{"formula": "In5P4As", "sg": "R3m", "xc": "PBE+D3", "volume [Å^3/atom]": 26.7}
{"formula": "NbMo3Se8", "sg": "Pmm2", "xc": "PBE+D3(BJ)", "theoretical band gap [eV]": 0.00}
{"formula": "Ti2Mg3O7", "sg": "Cmc21", "xc": "GGA-PBEsol", "volume [Å^3/atom]": 10.0}
{"formula": "NiCo3Si8", "sg": "R-3m", "case": "ε_[11-20] = +1%, uniaxial", "xc": "PET-OMAD-S (machine-learned potential)", "volume [Å^3/atom]": 12.6}
{"formula": "Ti3GeO8", "sg": "Cmmm", "case": "same cell size and shape as Sn3GeO8", "xc": "GGA-PBEsol", "nearest-neighbor distance averaged over all atoms [Å]": 2.005, "average distance from the Ti site to its 6 nearest neighbors [Å]": 2.034}
{"formula": "ZnMgSSe", "sg": "P3m1", "xc": "HSE06@PBE", "theoretical minimum direct band gap [eV]": 2.726}
{"formula": "YHF2", "sg": "P4/mmm", "xc": "LDA", "mean high-frequency relative permittivity": 2.425}
{"formula": "TaMoS4", "case": "sheet", "xc": "r²SCAN", "vacuum work function [eV]": 6.09}
{"formula": "Sc2Ge2Te5", "sg": "P-3m1", "case": "ε_biax = +1.6% in the (10-10) plane, all other strains zero", "xc": "rev-vdW-DF2", "nearest-neighbor distance averaged over all atoms [Å]": 2.926, "d_min(Ge–first shell) [Å]": 2.975, "maximum first-shell Ge–neighbour separation r_max [Å]": 3.016}
{"formula": "Ti2SrBaO6", "sg": "Fm-3m", "xc": "LDA", "theoretical minimum direct band gap [eV]": 1.770, "experiment": "Ti2SrBaO6 (alloy, Pm-3m): smallest direct gap = 3.96 eV (film, optical transmittance)"}
{"formula": "GeTi2O6", "sg": "C2", "xc": "GGA-PBE", "Debye characteristic temperature from elastic data [K]": 286.2}
{"formula": "SbAlSe2Te", "case": "atomically thin sheet", "xc": "GGA-PBEsol", "remark": "doubtful", "ionization potential (IP) [eV]": 4.87}
{"formula": "RhCuAl4", "sg": "P4/mmm", "xc": "GGA-PBE", "volume [Å^3/atom]": 16.8}
{"formula": "NbBiLi2O6", "sg": "R-3", "case": "under 4 GPa", "xc": "GGA-PBE", "volume change [%]": -3.087}
{"formula": "GeSe", "case": "atomically thin sheet, uniaxial strain of +6% parallel to the shortest primitive vector, no Poisson relaxation", "xc": "GLLB-SC", "theoretical minimum direct band gap [eV]": 1.839}
{"formula": "GaAgSeTe", "case": "atomically thin sheet, same cell size and shape as InGaSeTe", "xc": "GGA-PBE", "density of electronic states g(E) within roughly 0.2 eV on either side of the Fermi level [states/eV per atom]": 0.635}
{"formula": "Ti4CoAl7", "sg": "Imm2", "xc": "GGA-PBE", "maximum first-shell Ti–neighbour separation r_max [Å]": 3.025}
{"formula": "B2 RuTi", "sg": "Pm-3m", "case": "under biaxial strain of -0.8% in the (110) plane", "xc": "r²SCAN", "remark": "without LO-TO splitting", "top zone-centre optical mode [1/cm]": 237}
{"formula": "Al2GaIn2P5", "sg": "Cm", "xc": "optB88-vdW", "remark": "doubtful", "electron effective mass m* [m₀]": 0.35}
{"formula": "YSi2TaO8", "sg": "I-4m2", "xc": "SevenNet-l3i5 (machine-learned potential)", "incompressibility [GPa]": 206}
{"formula": "HfGe2Si3N8", "sg": "C2", "xc": "GGA-PBEsol", "theoretical band gap [eV]": 1.95}
{"formula": "TaRuRhCo", "sg": "Pmmm", "case": "-1.5% uniaxial strain along [010]", "xc": "GGA-PBEsol", "theoretical band gap [eV]": 0.00}
{"formula": "Ti2TaHfO8", "sg": "P-4m2", "xc": "GGA-PBE", "calculated density [g/cm³]": 7.607, "nearest-neighbor distance averaged over all atoms [Å]": 1.980, "cell length a [Å]": 3.499, "c lattice constant [Å]": 10.40, "average distance from the Ta site to its 4 nearest neighbors [Å]": 1.960}
{"formula": "CuAgTi2", "sg": "P4mm", "xc": "PET-OMat-S (machine-learned potential)", "volume [Å^3/atom]": 15.7}
{"formula": "BiSbSeTe2", "sg": "Cm", "case": "under biaxial strain of -1.5% in the (001) plane", "xc": "PET-OMat-S+D3(BJ) (machine-learned potential)", "strain energy E_s [meV/atom]": 2.288, "direction-averaged in-plane stress σ_ip (positive for tension) [GPa]": -0.802}
{"formula": "NbTi2HfN4", "sg": "P2/m", "case": "[100], [010] shear strain component = +0.75%", "xc": "PET-OMat-S (machine-learned potential)", "strain energy E_s [meV/atom]": 0.232, "shear stress [GPa]": 0.966}
{"formula": "PtPdGeSi", "sg": "Pm", "case": "under 5 GPa", "xc": "GGA-PBEsol", "Fermi-level density of states [states/eV per atom]": 0.253}
{"formula": "trigonal Te", "case": "ε_[0001] = +1.2%, uniaxial", "xc": "r2SCAN+rVV10", "volume [Å^3/atom]": 34.2, "experiment": "unstrained Te (P3121): volume = 33.94 Å³/atom (diffraction)"}
{"formula": "HfSiO4", "sg": "I41md", "case": "under 10 GPa", "xc": "r²SCAN", "volume [Å^3/atom]": 9.7, "experiment": "HfSiO4 (I41/amd) at ambient pressure: volume = 10.73 Å³/atom (diffraction)"}
{"formula": "Pb2SeTe", "sg": "R-3m", "xc": "GGA-PBEsol", "E_form [eV atom⁻¹]": -0.45}
{"formula": "rutile RuO2", "case": "under biaxial strain of -2.4% in the (001) plane", "xc": "GFN1-xTB (tight binding)", "strain energy E_s [meV/atom]": 10.70, "direction-averaged in-plane stress σ_ip (positive for tension) [GPa]": -7.905}
{"formula": "ZnMnSe2", "sg": "C2/m", "case": "under biaxial strain of -1% in the (001) plane", "xc": "LDA", "highest spin moment of any atom [μB]": 4.446}